r²SCAN+rVV10 run on 1T-titanium(IV) telluride in P-3m1, no. 164 finished: atomic volume = 27.3 Å3/atom [lab value: volume 26.76 Å³/atom (diffraction)]
r²SCAN+rVV10 run on Na3Al5P6 in P31m finished: atomic volume = 20.4 Å3/atom
r2SCAN run on tetragonal K2YCuSb2 in P-4m2, no. 115 finished: atomic volume = 31.9 Å3/atom
r²SCAN+U run on tetragonal Sr2NiSbO6 in I4/m, no. 87 finished: atomic volume = 12.2 Å3/atom
r²SCAN+rVV10 run on monoclinic In2Al3SbAs4 in C2, no. 5 finished: atomic volume = 25.8 Å3/atom
r²SCAN+rVV10 run on PbMnO3 in Pm-3m finished: atomic volume = 11.1 Å3/atom
r²SCAN+rVV10 run on hexagonal RbZnSb in P63/mmc, no. 194 finished: atomic volume = 32.9 Å3/atom
PBE run on cubic holmium mononitride in Fm-3m, no. 225 finished: atomic volume = 14.5 Å3/atom [lab value: volume 14.47 Å³/atom (diffraction)]
r²SCAN+U run on tetragonal Fe2(AsO4)Cl in I41/a, no. 88 finished: atomic volume = 14.4 Å3/atom
r²SCAN+U run on monoclinic CaFe2SiO6 in Cc, no. 9 finished: atomic volume = 11.6 Å3/atom
r2SCAN run on tetragonal KPt2Si2 in I4/mmm, no. 139 finished: atomic volume = 19.4 Å3/atom
r²SCAN+rVV10 run on cubic NaCu3I4 in P-43m, no. 215 finished: atomic volume = 29.9 Å3/atom
r2SCAN run on triclinic KBaFe2O3N in P-1, no. 2 finished: atomic volume = 16.1 Å3/atom
r2SCAN run on monoclinic K3ErO3 in C2/m, no. 12 finished: atomic volume = 21.0 Å3/atom
r2SCAN run on Li5MnO4 in Aea2 finished: atomic volume = 9.6 Å3/atom
PBE run on tetragonal Na4Fe3As4 in P-42m, no. 111 finished: atomic volume = 20.0 Å3/atom
r2SCAN run on Th3MnBi4N2 in P4/nmm finished: atomic volume = 25.9 Å3/atom
r2SCAN run on tetragonal LiDySb2 in P4/nmm, no. 129 finished: atomic volume = 24.4 Å3/atom
r2SCAN run on half-Heusler LiInSn finished: atomic volume = 25.4 Å3/atom [lab value: volume 24.80 Å³/atom (diffraction)]
r²SCAN+D4 run on monoclinic C3H6PN in P21/m, no. 11 finished: atomic volume = 11.9 Å3/atom
r²SCAN+rVV10 run on orthorhombic RbLi2As in Pmmn, no. 59 finished: atomic volume = 24.6 Å3/atom
PBE run on rhombohedral Sr5I2O12 in R-3, no. 148, non-spin-polarized finished: atomic volume = 15.1 Å3/atom
r2SCAN run on tavorite LiFe(PO4)F finished: atomic volume = 10.8 Å3/atom
r²SCAN+rVV10 run on Bi2HfO4Se in P4/mmm finished: atomic volume = 15.2 Å3/atom